Simulation summary

Calculations on monoclinic FeMo5 (C2/m) with MACE-MPA-0 (machine-learned potential) (remark: without LO-TO splitting) yield a top zone-centre optical mode of 228 cm⁻¹.
Calculations on monoclinic WNbHf2C4 (C2/m) with DFT-PBEsol yield an E_form of -0.69 eV atom⁻¹.
Calculations on tetragonal Pt2RhFe5 (I4/mmm) (+2% biaxial strain in the (001) plane) with MS-PBEl yield a magnetic moment per atom of 2.04 μB per atom.
Calculations on rhombohedral CdGeN2 (R-3m) with MACE-MPA-0 (machine-learned potential) (remark: without LO-TO splitting) yield a top zone-centre optical mode of 782 cm⁻¹.
With DFT-HSE06, we obtain for tetragonal GaAgS2 (+1.6% biaxial strain in the (110) plane) a strain along the (110) plane normal of -1.383 %.
With DFT-r2SCAN, we obtain for trigonal Fe5Ge (P-3m1) (spins ferromagnetic) a magnetic moment per atom of 2.16 μB per atom.
With r²SCAN+D3(BJ), we obtain for C14H14N4O6 (P-1) (+3% uniaxial strain along [100], other dimensions held) (remark: without LO-TO splitting) a top zone-centre optical mode of 3452 cm⁻¹.
With DFT-PBEsol, we obtain for hexagonal VKSe2 (P6_3/mmc) (on the lattice of KNbSe2) a second-order elastic constant C33 of 107.4 GPa, a second-order elastic constant C44 of 30.08 GPa, a Poisson's ratio (Voigt–Reuss–Hill average) of 0.203, a longitudinal wave velocity of the polycrystalline aggregate of 4.382 km/s, a polycrystalline shear wave velocity of 2.676 km/s and a θD from the mean sound velocity of 313.0 K.
With DFT-r2SCAN, we obtain for tetragonal Al3NiRhPt (P4mm) (-2.4% uniaxial strain along [110]) an average DOS within approximately ±0.2 eV of the Fermi level of 0.310 states/eV per atom, an E_strain of 3.902 meV atom⁻¹ and a σ_uniaxial (tensile > 0) of -4.048 GPa.
Calculations on monoclinic AuNaCaGeS4 (C2) (-4.5% biaxial strain in the (010) plane) with sX-LDA yield a calculated band gap of 2.22 eV.
With DFT (LDA), we obtain for Al5P2As3 (Imm2) (remark: doubtful: it includes the strain energy of another functional's geometry) an E_form of -0.54 eV atom⁻¹.
With DFT-HSE06, we obtain for cubic ordered LaAs0.5Sb0.5 (Fd-3m) (remark: doubtful: it includes the strain energy of another functional's geometry) an energy per atom referenced to the R-3m atomic arrangement of 0.028 meV atom⁻¹.
With DFT-r2SCAN, we obtain for tetragonal Al2Au5Ca2 (P4/mmm) (+0.5% biaxial strain in the (100) plane) a mean atomic volume of 20.4 A^3/atom.
With DFT-r2SCAN, we obtain for Ca3Au2Zn2Sb4 (P-3m1) an a of 4.588 Å, a lattice parameter c of 15.57 Å, a crystal density of 6.623 g cm⁻³ and an average nearest-neighbour interatomic distance of 2.857 Å.
With MACE-MPA-0 (machine-learned potential), we obtain for trigonal Mo2CrTiC2N2 (P-3m1) a mean atomic volume of 9.7 A^3/atom.
With DFT (LDA), we obtain for cubic VTlAgF6 (F-43m) an E_form of -2.31 eV atom⁻¹.
With DFT-HSE06, we obtain for tetragonal PtCo2FeN (P4/mmm) (+2% biaxial strain in the (001) plane, other dimensions held) a magnetic moment per atom of 1.43 μB per atom.
With MGGAC, we obtain for cubic AlN (F-43m) (+4.5% shear strain between [110] and [001]) a hole effective mass (harmonic mean over directions) of 0.736 m₀.
Calculations on LaZnGa2Al4 (P4/mmm) with MACE-MPA-0 (machine-learned potential) yield an E_form of -0.31 eV atom⁻¹.
Calculations on tetragonal CuO (P4_2/mmc) (+1.5% biaxial strain in the (110) plane) with r²SCAN-L yield a mean atomic volume of 11.0 A^3/atom. When unstrained CuO (C2/c) is measured, the volume is 9.85 Å³/atom (diffraction).
With DFT-HSE06, we obtain for orthorhombic SnHgS (Cmcm) (at 0.5 GPa) an average DOS within approximately ±0.2 eV of the Fermi level of 0.077 states/eV per atom.
With SOGGA, we obtain for Ca2Ag2AlSn3 (Cm) (at 0.5 GPa) a mean atomic volume of 22.6 A^3/atom.
Calculations on rhombohedral Ga7P5Sb2 (R3m) (+0.75% biaxial strain in the (10-10) plane) with DFT-PBEsol yield an a of 3.969 Å, a lattice parameter c of 68.95 Å, a crystal density of 4.662 g cm⁻³, an average nearest-neighbour interatomic distance of 2.395 Å, a shortest P–neighbor distance in the first coordination shell of 2.347 Å and a longest P–X distance (X = first-shell neighbor) of 2.419 Å.
With DFT-HSE06, we obtain for CaIn2Te4 (I422) (-1.5% biaxial strain in the (001) plane) a mean atomic volume of 33.4 A^3/atom.
Calculations on monoclinic V2FeTeS5 (Cm) with rVV10 yield an average DOS within approximately ±0.2 eV of the Fermi level of 0.490 states/eV per atom and a largest local spin magnetic moment μ_spin of 2.209 μB.
With SevenNet-l3i5 (machine-learned potential), we obtain for hexagonal NaKRbAs (P6_3mc) (remark: without LO-TO splitting) a top zone-centre optical mode of 164 cm⁻¹.
Calculations on trigonal Nb2SSeTe2 (P3m1) (-0.5% biaxial strain in the (0001) plane) with DFT (LDA) yield an average DOS within approximately ±0.4 eV of the Fermi level of 0.782 states/eV per atom.
Calculations on tetragonal Pd6FeMg (P4/mmm) (-1% biaxial strain in the (001) plane) with DFT-PBEsol yield an average DOS within approximately ±0.2 eV of the Fermi level of 0.892 states/eV per atom, a spin polarization P close to the Fermi level of -6.60 %, a largest local spin magnetic moment μ_spin of 3.168 μB, a MCA energy (positive for easy-axis anisotropy) of 0.013 meV atom⁻¹, a Ku of 0.140 MJ/m³ and an orbital magnetic moment of the most magnetic element of 0.059 μB.
With vdW-DF2, we obtain for NS (P21/c) a me* of 1.41 m₀.
With DFT-r2SCAN, we obtain for Ba2HgSe2F2 (P-4m2) (remark: doubtful: two programs disagree under PBEsol) a lattice parameter c of 9.338 Å.
Calculations on Sr2B2SiO7 (P-421m) with vdW-DF3-opt2 yield a calculated minimum direct energy gap of 5.258 eV.
Calculations on Co2HfSi2 (I4/mmm) (+3% uniaxial strain along [110]) with DFT-PBEsol yield an average DOS within approximately ±0.2 eV of the Fermi level of 0.597 states/eV per atom, an E_strain of 10.31 meV atom⁻¹ and a σ_uniaxial (tensile > 0) of 7.802 GPa.